First-principles data

With r²SCAN, we obtain for Mg3Sc2Ru (space group P4/mmm) a D(E) averaged from about 0.4 eV below to about 0.4 eV above E_F of 0.419 states/eV per atom.
Calculations on Ni2CuSn (space group Pmmm) with LDA (remark: doubtful: it includes the strain energy of another functional's geometry) yield an enthalpy of formation of -0.06 eV/atom.
Calculations on InMnGaF6 (space group P312) with PBEsol yield an enthalpy of formation of -2.28 eV/atom.
Calculations on a neutral vacancy on the Ir sublattice (VIr) in IrPt3Ge4 (space group Pm) (32-atom supercell, elemental reference states) with PBEsol yield a formation enthalpy of 0.96 eV.
Calculations on neutral Sc on the Bi site (ScBi) in Sc3P2Bi (space group P6_3/mmc) (36-atom supercell, elemental reference states) with PBEsol yield a formation enthalpy of 1.96 eV.
With BEEF-vdW, we obtain for Hf2InTe4 (space group P2/m) a D(E) averaged from about 0.4 eV below to about 0.4 eV above E_F of 0.451 states/eV per atom.
With PBEsol, we obtain for a slab model of the (100) surface of TiIrAl2 (thickness of about 8 Å, with substitution of the outermost Al by Si) a workfunction of 4.22 eV.
With r²SCAN, we obtain for a slab model of the (10-10) surface of YZn2Ga (about 7 Å thick, orientation given in the ordered crystal's axes, with lanthanum in place of the outermost yttrium) a D(E) averaged from about 0.2 eV below to about 0.2 eV above E_F of 0.507 states/eV per atom.
With r2SCAN+rVV10, we obtain for a Bi dopant on a Ge site (BiGe) in YGeS (space group I4/mmm) (1-in-10 replacement) (remark: doubtful) a ΔE_sub of -0.20 eV.
Calculations on Mg2Cd2S3Se (space group Pmmm) with LDA yield an average volume per atom of 19.1 Å3/atom.
With LDA, we obtain for a neutral As vacancy (next to 2 Al and 2 In) in InGa2AlAs4 (space group Pmm2) (32-atom cell, from the pure elements) (remark: doubtful: it includes the strain energy of another functional's geometry) a formation enthalpy of 3.01 eV.
Calculations on a neutral vacancy on the vanadium sublattice (v_V) (site 1 of 2) in V2HfTa2C5 (space group R3m) (40-atom supercell, elemental reference states) with PET-OMat-S (machine-learned potential) yield a formation enthalpy of 4.41 eV.
With HISS, we obtain for a Si dopant on an Al site (SiAl) (next to 9 Al and 3 Cu) in CoCuAl4 (space group P3m1) (1-in-16 replacement) a D(E) averaged from about 0.4 eV below to about 0.4 eV above E_F of 0.301 states/eV per atom, a spin polarization P close to the Fermi level of -8.86 %, a net spin magnetic moment per cell of 7.572 μ_B and a largest on-site spin moment of 1.900 μ_B.
With r²SCAN, we obtain for the (101) facet of Hf4CoBi2 (space group I4/mcm) (slab thickness = 11.5 Å) a surface energy σ of 1.57 J m⁻².
With TM, we obtain for Co2Al5 (space group P6_3/mmc) (remark: doubtful: it includes the strain energy of another functional's geometry) an enthalpy of formation of -0.43 eV/atom. In experiments on it, the formation enthalpy is -290 kJ/mol (experimental value quoted from de Boer et al.).
Calculations on the (101) facet of NbSn2 (space group I4/mcm) (slab thickness = 4.3 Å) with PET-OMat-S (machine-learned potential) yield a surface energy σ of 0.86 J m⁻².